DFT results

compound, symmetry, system, theory, remark, net spin moment [μB per atom], observed
orthorhombic FeMnPd5Pt, No. 47, keeping the MnFePtNi5 lattice, LAK, -, 1.13, -
orthorhombic CoCuNiPt, No. 47, +1.5% biaxial strain parallel to (100), PBE, -, 0.69, -
cubic IrRu, No. 221, keeping the RuTa lattice, LDA, -, 0.30, -
rhombohedral cobalt monogermanide (CoGe), No. 166, -, PBE, -, 0.09, -
orthorhombic AgCrLa4O8, No. 65, -, r2SCAN, -, 0.00, -
cubic CFe2IrTa3, No. 227, -, PBE, -, 0.00, -
orthorhombic B6CoFe3Ni2, No. 38, -, PBE, -, 0.21, -
tetragonal MnSb2V4, No. 140, -, PBE, -, 0.00, -
rhombohedral NiPt, No. 166, -, PBEsol, -, 0.51, "NiPt (disordered, Fm-3m): saturation moment per atom 0.25 μB (disordered, vibrating sample magnetometer)"
cubic Si3V, No. 223, keeping the VGe3 lattice, PW91, -, 0.39, -
MnNiSbI, P3m1, on the lattice of FeNiSbI, PBEsol, -, 0.72, -
rhombohedral Br6FeMn, No. 146, +1.2% biaxial strain parallel to (0001), LDA, -, 0.12, -
trigonal CuFe8Ni3, No. 164, pressure: 4 GPa, SCAN, -, 1.99, -
AgCrS2, C2/m, +2.4% biaxial strain in the (001) plane, PBE, -, 0.00, -
cubic CoFePd2, No. 225, keeping the FeCoMn2 lattice, r2SCAN, -, 1.44, -
Ni, Im-3m, -, PBEsol, -, 0.52, "Ni (bcc, Im-3m): saturation moment per atom 0.52 μB (film, grown on GaAs(100), thickness up to 3.5 nm)"
YMnSe3, P63/mmc, -, revTPSS, -, 0.80, -
Hf2ZrV2O10, R3m, -, PBEsol, doubtful: two programs disagree under PBEsol, 0.13, -
CaCoO6Si2 pyroxene, -, in the ferromagnetic phase, HSEsol, -, 0.30, -
trigonal HgMnTe2, No. 164, keeping the CdMnTe2 lattice, PBEsol, -, 0.87, -
monoclinic Fe6Ru, No. 12, -1.5% axial strain in the [010] direction, LDA, -, 1.97, -
cubic Fe3Ta, No. 225, -, PBEsol, -, 1.26, -
Ba2MnReSb4, I-4m2, "+1.5% uniaxial strain along [110], other dimensions held", PBE, -, 0.33, -
CoCuSeTe, -, sheet, PBE, -, 0.64, -
orthorhombic CoF7Tl2V, No. 74, -, PBE+U, -, 0.46, -
O3-NaVS2, R-3m, -, RPBE, not the ground state, 0.50, -
rhombohedral Fe2HfO6Ti, No. 146, -, PBE, -, 0.78, -
rhombohedral Mg7Nb4V2, No. 166, -, PBE, -, 0.00, -
trigonal MoN2Ti, No. 164, -, PBE, -, 0.09, -
Mg2Ni4Ag6B, Fd-3m, -, PBE, -, 0.00, -
cubic FeNi, No. 221, -, PW91, -, 1.74, "Fe0.5Ni0.5 (alloy, Fm-3m): saturation moment per atom 1.65 μB (magnetisation)"
tetragonal Se5TaV, No. 107, -, TPSS, -, 0.14, -